r2SCAN predicts that Ba$_8$In$_8$O$_{19}$(11$\bar{1}$) surface [Cm, no. 8] has a surface energy of 0.98 J/m2. r2SCAN gives Mg$_8$V$_5$O$_{16}$ [P$\bar{1}$, no. 2] a density of 4.00 g/cm³, an energy above competing phases of 59 meV/atom and a cohesive energy of 5.63 eV/atom. HSE06 gives SrTiGeO5 [P21/c] a volume of 12.8 Å³/atom. When it is measured, the volume is 12.75 Å³/atom (diffraction). r2SCAN predicts that WRu$_6$Al$_5$ [Cmmm, no. 65] has a density of 9.46 g/cm³, an energy above competing phases of -6 meV/atom, a cohesive energy of 6.00 eV/atom and a states at Fermi level of 0.52 per eV per atom.